Formula	Space group	Functional	Remark	Local spin moment on Mn [μB]	lab value
Heusler Ru$_2$MnSi	Fm$\bar{3}$m	PBE0	-	3.70	-
helvine (Be$_3$Mn$_4$Si$_3$O$_{12}$S)	-	AM05	-	3.89	-
alpha-MnS	Fm$\bar{3}$m	optB86b-vdW	-	3.37	ordered moment = 5 μB (α, for Mn, 4.2 K)
hexagonal HoMnO$_3$	P6$_3$cm	revPBE+D3	4f moments left out	3.06	ordered moment = 3.5 μB (hexagonal, for Mn, 4.2 K)
orthopyroxene MnGeO$_3$	-	RPBE	-	4.13	ordered moment = 4.37 μB (orthorhombic, for Mn, 1.1 K, Mn I site)
α-MnSO$_4$	-	MS2	-	4.17	ordered moment = 4.8 μB (for Mn, 4.2 K, neutron powder diffraction)
hexagonal MnPtGa	P6$_3$/mmc	r2SCANh	-	4.23	-
orthorhombic BaMnF$_4$	Cmc2$_1$	vdW-DF2	-	4.12	ordered moment = 4.8 μB (for Mn, neutron diffraction)